formula & space group & case & functional & remark & result & experimental value \\
\hline
TaPt9Cu2 & P4/mmm & - & SOGGA & - & density of electronic states g(E) within roughly 0.4 eV on either side of the Fermi level 0.894 states/eV per atom & - \\
triclinic Nb₄Ru & P1̄, #2 & point defect v_Nb (q = 0) (next to 12 Nb and 2 Ru), 35-atom cell & HISS & - & density of electronic states g(E) within roughly 0.4 eV on either side of the Fermi level 0.616 states/eV per atom & - \\
Co3N & P6322 & - & LDA (VWN) & - & density of electronic states g(E) within roughly 0.4 eV on either side of the Fermi level 1.316 states/eV per atom; degree of spin polarisation around E_F -35.16 %; largest on-site spin moment 0.717 Bohr magnetons & - \\
orthorhombic Ta₅MoIr₆ & Amm2, #38 & far pair & r²SCAN & - & density of electronic states g(E) within roughly 0.4 eV on either side of the Fermi level 0.691 states/eV per atom; E(pair) − E(isolated defects) 0.077 eV & - \\
Ni3Al2 & Fdd2 & - & BEEF-vdW & - & density of electronic states g(E) within roughly 0.4 eV on either side of the Fermi level 0.609 states/eV per atom & - \\
tetragonal Fe₅GaAl₂ & I4/mmm, #139 & point defect Al_Ga (q = 0), 32-atom cell & HSEsol & doubtful: the cells may be in different spin or electronic states, so their differences needn't come from the stated change & density of electronic states g(E) within roughly 0.4 eV on either side of the Fermi level 0.329 states/eV per atom; degree of spin polarisation around E_F -30.94 %; total spin magnetic moment of the cell 51.07 Bohr magnetons; largest on-site spin moment 2.988 Bohr magnetons & - \\
tetragonal Nb₄VGa₃ & I4/mcm, #140 & - & HISS & - & density of electronic states g(E) within roughly 0.4 eV on either side of the Fermi level 0.399 states/eV per atom & - \\
tetragonal ordered WPd₆In₀.₅Ga₀.₅ & I4/mmm, #139 & - & r2SCAN-L & - & density of electronic states g(E) within roughly 0.4 eV on either side of the Fermi level 0.678 states/eV per atom; formation energy referenced to the P4/mmm phases of WPd₆In and WPd₆Ga 4.056 meV per atom & - \\
monoclinic MgHf₅N₆ & C2/m, #12 & - & GGA-PBEsol & - & density of electronic states g(E) within roughly 0.4 eV on either side of the Fermi level 0.224 states/eV per atom; Voigt–Reuss–Hill shear modulus 184.6 GPa; VRH Young's modulus 450.3 GPa; Poisson's ratio (Voigt–Reuss–Hill average) 0.220; longitudinal sound speed in the polycrystalline material 6.430 km s⁻¹; S-wave velocity of the polycrystalline material 3.854 km s⁻¹ & - \\
hexagonal Rh₆In₃B₂Sn₂ & P6̄2m, #189 & point defect Sn_In (q = 0), 26-atom cell & r²SCAN & - & density of electronic states g(E) within roughly 0.4 eV on either side of the Fermi level 0.302 states/eV per atom & - \\
tetragonal CaLa₂In & P4/mmm, #123 & - & r²SCAN & - & density of electronic states g(E) within roughly 0.4 eV on either side of the Fermi level 0.981 states/eV per atom & - \\
monoclinic TiAu₄ & C2/m, #12 & point defect As_Au, 1 in 24 & HSE06 & - & density of electronic states g(E) within roughly 0.4 eV on either side of the Fermi level 0.348 states/eV per atom & - \\
La2Pd5P2 & P4/mmm & Se substituting for P, 1 in 8 & r²SCAN & - & density of electronic states g(E) within roughly 0.4 eV on either side of the Fermi level 0.305 states/eV per atom & - \\
hexagonal Rh₃Co₇ & P6̄m2, #187 & point defect Ru_Co (site 2 of 4), 14.3% Ru & GGA-PBEsol & - & density of electronic states g(E) within roughly 0.4 eV on either side of the Fermi level 1.223 states/eV per atom; degree of spin polarisation around E_F -5.68 %; total spin magnetic moment of the cell 10.61 Bohr magnetons; largest on-site spin moment 1.811 Bohr magnetons & - \\
Hf3PtCu2Zn3 & P31m & neutral C interstitial, 27-atom cell & r²SCAN & - & density of electronic states g(E) within roughly 0.4 eV on either side of the Fermi level 0.568 states/eV per atom & - \\
hexagonal CaNiCu₄ & P6̄m2, #187 & - & HSE06 & - & density of electronic states g(E) within roughly 0.4 eV on either side of the Fermi level 0.245 states/eV per atom & - \\
orthorhombic CaMg₂Rh & Cmcm, #63 & point defect v_Mg (q = 0), 32-atom cell & optB88-vdW & - & density of electronic states g(E) within roughly 0.4 eV on either side of the Fermi level 0.476 states/eV per atom & - \\
LiZrMn2Se6 & P-3m1 & neutral Zr-on-Se antisite (next to 3 Li and 3 Mn), 30-atom cell & HSE06 & - & density of electronic states g(E) within roughly 0.4 eV on either side of the Fermi level 0.216 states/eV per atom; degree of spin polarisation around E_F 71.26 %; total spin magnetic moment of the cell 23 Bohr magnetons; largest on-site spin moment 4.097 Bohr magnetons & - \\
monoclinic La₂Ag₂Al₃ & C2/m, #12 & - & HSE06 & - & density of electronic states g(E) within roughly 0.4 eV on either side of the Fermi level 0.511 states/eV per atom & - \\
hexagonal Co₃Pd & P6̄m2, #187 & - & GGA-PBEsol & - & density of electronic states g(E) within roughly 0.4 eV on either side of the Fermi level 0.989 states/eV per atom; degree of spin polarisation around E_F -58.87 %; largest on-site spin moment 1.783 Bohr magnetons & - \\
Ti4MnRh3 & P4/mmm & - & HSEsol & doubtful: the cells may differ in a second way, such as a distortion that only some of them made, so their differences needn't come from the stated change & density of electronic states g(E) within roughly 0.4 eV on either side of the Fermi level 0.502 states/eV per atom & - \\
monoclinic InB₄P₅ & Cm, #8 & - & HISS & - & density of electronic states g(E) within roughly 0.4 eV on either side of the Fermi level 0.010 states/eV per atom & - \\
Mg3YPd4 & P4/mmm & Lu substituting for Y, 1 in 4 & HSE06 & - & density of electronic states g(E) within roughly 0.4 eV on either side of the Fermi level 0.305 states/eV per atom & - \\
L10 FePt & P4/mmm, #123 & - & MS0 & - & density of electronic states g(E) within roughly 0.4 eV on either side of the Fermi level 0.628 states/eV per atom; degree of spin polarisation around E_F -46.98 %; largest on-site spin moment 3.207 Bohr magnetons & ordered moment 2.8 μB (for Fe, by neutron diffraction, on a bulk sample) \\
orthorhombic Pt₂NiCu₉ & Cmmm, #65 & - & r²SCAN & - & density of electronic states g(E) within roughly 0.4 eV on either side of the Fermi level 0.554 states/eV per atom & - \\
orthorhombic Y₆Zn₅Sn & Immm, #71 & point defect Sc_Y (next to 1 Sn, 6 Y and 7 Zn), 8.33% Sc & GGA-PBEsol & - & density of electronic states g(E) within roughly 0.4 eV on either side of the Fermi level 0.763 states/eV per atom & - \\
orthorhombic PbO₂ & Pnma, #62 & point defect Hf_Pb, 1 in 8 & r²SCAN & doubtful: the average over energy may be far from the value at the Fermi level itself, and can even change the other way & density of electronic states g(E) within roughly 0.4 eV on either side of the Fermi level 0.272 states/eV per atom & - \\
Sr2Al3Sn & R-3m & - & SCAN & - & density of electronic states g(E) within roughly 0.4 eV on either side of the Fermi level 0.401 states/eV per atom & - \\
cubic Fe₄RhPt & F4̄3m, #216 & - & LDA & - & density of electronic states g(E) within roughly 0.4 eV on either side of the Fermi level 1.139 states/eV per atom; degree of spin polarisation around E_F 20.80 %; largest on-site spin moment 2.311 Bohr magnetons & - \\
tetragonal LaYAl₂ & P4/mmm, #123 & point defect Cd_Al, 1 in 16 & HISS & - & density of electronic states g(E) within roughly 0.4 eV on either side of the Fermi level 0.354 states/eV per atom & - \\
anti-ThCr2Si2-type La₂BiO₂ & - & point defect C_O, 1 in 10 & AM05 & - & density of electronic states g(E) within roughly 0.4 eV on either side of the Fermi level 0.321 states/eV per atom & - \\
monoclinic Ta₅Nb₂MoC₈ & C2/m, #12 & point defect Bi_Ta (site 1 of 4), 1 in 10 & r2SCAN+D3(BJ) & - & density of electronic states g(E) within roughly 0.4 eV on either side of the Fermi level 0.333 states/eV per atom & - \\